Calculated properties

Gallium substituting for boron in Nb$_{2}$RuB$_{2}$ (P4/mnc) (1 in 16) was studied in r2SCAN+SOC (remark: doubtful: it includes the strain energy of another functional's geometry), where its substitution energy equals 1.95 eV.

Within r²SCAN, H8N2ClF (F-43m) is found to have an E$_{f}$ of -0.76 eV per atom.

Within GGA-PBEsol, AgAu$_{3}$Al$_{2}$ (Amm2) is found to have a theoretical density of 12.96 g/cm^3, an average nearest-neighbor distance of 2.696 Å, a lattice constant a of 4.674 Å, a unit-cell parameter b of 4.670 Å, a c-axis lattice parameter of 8.837 Å and an average distance from Au to its 14 nearest neighbors of 2.952 Å.

A neutral ruthenium monovacancy (next to 4 Al, 1 Nb and 3 Ti) in Ti$_{2}$NbRu$_{6}$Al$_{3}$ (C2/m) (24-atom cell) was studied in optB88-vdW, where its D(E) averaged from about 0.4 eV below to about 0.4 eV above E$_{F}$ equals 0.621 states/eV per atom.

Within HSE06, La$_{3}$IrO$_{7}$ (Cmcm) (remark: doubtful) is found to have a theoretical bandgap energy of 0.96 eV.

CrAu$_{8}$Ag$_{2}$(001) surface (P-1) (7.6 Å film) was studied in r²SCAN (remark: not the ground state), where its net magnetization equals 0.39 μB/atom.

Within MACE-MPA-0 (machine-learned potential), Ir$_{2}$In$_{3}$ (P-3m1) is found to have a volume of 20.0 A^3/atom.

Within r2SCAN+SOC, neutral antisite platinum on the zirconium sublattice in Zr$_{2}$V$_{3}$Pt (P6$_{3}$/mmc) (36-atom cell, from the pure elements) (remark: doubtful: it includes the strain energy of another functional's geometry) is found to have a formation enthalpy of 0.11 eV.

Au substituting for Ag (site 2 of 4) in AgAl (Fmm2) (1 in 12) was studied in r2SCAN+SOC, where its substitution energy equals -0.75 eV.

Within HSE06, a neutral He interstitial in Rb2ReCl6 (Fm-3m) (36-atom cell, from the pure elements) (remark: not the ground state; doubtful: it includes the strain energy of another functional's geometry) is found to have a formation enthalpy of 0.27 eV.

GdPdTl(10-10) surface (P-62m) (13.3 Å film) was studied in r²SCAN, where its specific surface energy equals 1.20 J m⁻².

Within GGA-PBEsol, Mn$_{3}$FeB$_{2}$C$_{2}$ (Pm) (remark: doubtful: two programs disagree under PBEsol) is found to have a Mn$_{3}$FeB$_{4}$–Mn$_{3}$FeC$_{4}$ mixing energy (Pm endmembers as reference) of 35.08 meV atom⁻¹.

Neutral antisite phosphorus on the gallium sublattice (site 4 of 5) in Ga$_{5}$Al$_{2}$P$_{7}$ (R3m) (42-atom cell, from the pure elements) was studied in HSE06 (remark: doubtful: it includes the strain energy of another functional's geometry), where its formation enthalpy equals 3.28 eV.

Neutral antisite silver on the zinc sublattice (site 2 of 3) in Ba$_{2}$MgAg$_{3}$Zn$_{4}$ (P-4m2) (30-atom cell) was studied in r²SCAN, where its average outward displacement of the defect's nearest neighbors equals 0.105 Å.

PdFe$_{6}$ (C2/m) was studied in SevenNet-0 (machine-learned potential), where its volume equals 12.3 A^3/atom.

Silver substituting for germanium in L12 Ni$_{3}$Ge (Pm-3m) (1 in 8) was studied in r²SCAN, where its D(E) averaged from about 0.4 eV below to about 0.4 eV above E$_{F}$ equals 0.689 states/eV per atom, its spin polarization near the Fermi level equals -31.97 %, its net spin magnetic moment per cell equals 4.141 Bohr magnetons and its max. atomic spin moment m$_{s}$ equals 0.200 Bohr magnetons.

Within r2SCANh, Na substituting for Rb in Rb2LiCrBr6 (P-3m1) (1 in 6) is found to have a theoretical largest eigenvalue gap in the neighborhood of the Fermi level of 2.852 eV, a theoretical energy gap between occupied and unoccupied states of 2.852 eV, a net spin magnetic moment per cell of 9 Bohr magnetons and a max. atomic spin moment m$_{s}$ of 2.992 Bohr magnetons.

Within LDA, a neutral Ni vacancy (8-fold site) in VNi2Te3 (P21/m) (24-atom cell) is found to have a D(E) averaged from about 0.4 eV below to about 0.4 eV above E$_{F}$ of 0.721 states/eV per atom.

Fe$_{3}$Co$_{2}$Ni$_{7}$(001) surface (C2) (6.0 Å film) was studied in BEEF-vdW, where its workfunction equals 5.23 eV.

Mg$_{2}$NbPd$_{3}$(110) surface (P4/mmm) (4.1 Å film) was studied in HSE06 (remark: doubtful: it includes the strain energy of another functional's geometry), where its specific surface energy equals 1.53 J m⁻².

V$_{3}$Cu (Pm-3n) was studied in r²SCAN, where its D(E) averaged from about 0.4 eV below to about 0.4 eV above E$_{F}$ equals 1.153 states/eV per atom, its spin polarization near the Fermi level equals 16.39 % and its max. atomic spin moment m$_{s}$ equals 0.380 Bohr magnetons.

Tl$_{2}$CuCl$_{2}$Br$_{2}$ (I4/mmm) was studied in PET-OMAD-S (machine-learned potential), where its volume equals 25.9 A^3/atom.

A neutral arsenic monovacancy in GaAl$_{3}$N$_{3}$As (P3m1) (32-atom cell) was studied in AM05, where its D(E) averaged from about 0.4 eV below to about 0.4 eV above E$_{F}$ equals 0.137 states/eV per atom.

The (101) surface of Cu4As (I4/m) (9.3 Å film) was studied in rev-vdW-DF2 (remark: doubtful: it includes the strain energy of another functional's geometry), where its specific surface energy equals 1.23 J m⁻².

Pb$_{2}$CdSnSe$_{4}$(11-20) surface (R3m) (10.5 Å film) was studied in GGA-PBEsol, where its theoretical lowest direct bandgap equals 0.480 eV.

Within GGA-PBEsol, AgO (C2/c) (remark: doubtful: it relaxed to a cell whose proportions differ from the given one's by over 8%) is found to have a volume of 14.6 A^3/atom. When it is measured, the volume is 13.33 Å³/atom (diffraction).

Within BLYP+D3, a neutral bismuth monovacancy (site 1 of 3) in Bi$_{2}$S$_{3}$ (P-1) (30-atom cell) is found to have a theoretical largest eigenvalue gap in the neighborhood of the Fermi level of 0.771 eV and a theoretical energy gap between occupied and unoccupied states of 0.000 eV. In the lab, undoped Bi2S3 (Pnma) shows a band gap of 1.3 eV (298 K).

Hf$_{7}$TaC$_{6}$N$_{2}$ (Cm) was studied in r2SCAN-L, where its D(E) averaged from about 0.4 eV below to about 0.4 eV above E$_{F}$ equals 0.209 states/eV per atom.

IrNi$_{6}$Cu$_{3}$Ag$_{2}$ (Immm) was studied in PBEsol+DMFT, where its largest long-lived d-shell local moment in the paramagnetic state equals 0.315 Bohr magnetons, its largest unscreened (instantaneous) d-shell local moment equals 1.024 Bohr magnetons and its quasi-particle mass in units of the bare band mass equals 1.956.

Ba$_{2}$CdB$_{2}$O$_{6}$(100) surface (C2/m) (12.7 Å film) was studied in vdW-DF-cx (remark: doubtful: it includes the strain energy of another functional's geometry), where its specific surface energy equals 0.89 J m⁻².

Hf2WPt (Cmmm) was studied in PET-OMat-S (machine-learned potential), where its Hill-averaged shear modulus G$_{H}$ equals 63.03 GPa, its polycrystalline Young's modulus (Hill) equals 169.2 GPa, its elastic stiffness coefficient c$_{11}$ equals 245.7 GPa, its elastic stiffness coefficient c$_{12}$ equals 160.7 GPa, its elastic stiffness coefficient c$_{13}$ equals 131.1 GPa and its elastic stiffness coefficient c$_{33}$ equals 266.4 GPa.

In$_{3}$BiSb$_{2}$S$_{6}$ (Cm) was studied in rVV10, where its average electron effective mass equals 0.43 m_e.